First-principles data

We ran LDA on the zinc blende GaP (110) surface in F-43m (7.7 Å film) and found that its VBM depth below vacuum is 5.48 eV. Experiment gives the (110) surface of GaP (F-43m) an ionisation energy of 5.95 eV ((110) face).
We ran r2SCAN+D3(BJ) on the (11-20) surface of Li5NCl2 in R-3m (3.6 Å film) and found that its VBM depth below vacuum is 3.06 eV.
When the Pb2 S1 Te1 (010) surface in C2/m (4.4 Å film) is calculated with PBEsol, the VBM depth below vacuum is 4.83 eV.
When a nanosheet of monoclinic GaTe (2 layers) is calculated with PBE+D3(BJ), the VBM depth below vacuum is 4.91 eV. Experiment gives GaTe (C2/m) an ionisation energy of 4.95 eV.
We ran PBEsol on the Pb1 Se1 Sn1 Te1 (11-20) surface in R3m (8.8 Å film) and found that its VBM depth below vacuum is 4.61 eV.
When the (110) surface of zinc-blende AlP in F-43m (9.7 Å film) is calculated with PBE, the VBM depth below vacuum is 5.71 eV.
When a nanosheet of Ge1 Sb2 Se2 Te2 in R3m (1 layer) is calculated with rVV10 (remark: doubtful), the VBM depth below vacuum is 5.25 eV.
When a sheet of In5GaSe6 is calculated with PBE+D3(BJ) (remark: doubtful), the VBM depth below vacuum is 5.98 eV.
We ran HSE03 on a nanosheet of orthorhombic GeS in Pnma (2 layers) and found that its VBM depth below vacuum is 5.22 eV. Measurements on GeS (orthorhombic (GeS-type, Pnma)) find an ionisation energy of 5.7 eV (photoemission).
When the thortveitite-type In2Ge2O7 (110) surface in C2/m (16.0 Å film) is calculated with TPSS, the VBM depth below vacuum is 7.41 eV.
When a nanosheet of S3 Sb4 Te3 in Cm (1 layer) is calculated with r²SCAN (remark: doubtful), the VBM depth below vacuum is 5.88 eV.
We ran HSE06@PBE on the rock salt TlBr (110) surface in Fm-3m (9.3 Å film) and found that its VBM depth below vacuum is 5.94 eV.
When a (11-20)-oriented film of Cl3 Cs1 Mg1 (about 7 Å thick (on the ordered crystal's own axes), with I for the outermost Cl) is calculated with PBE0@PBE, the VBM depth below vacuum is 7.07 eV.
We ran PBEsol on the (001) surface of HfZrO4 in P21/c (10.7 Å film) and found that its VBM depth below vacuum is 6.59 eV.
When the La1 Lu1 O3 (100) surface in Pnma (6.0 Å film) is calculated with PBE+D3(BJ), the VBM depth below vacuum is 5.09 eV.
When the Al2 As2 Ga1 P1 (100) surface in I-4m2 (6.0 Å film) is calculated with PBE, the VBM depth below vacuum is 5.28 eV.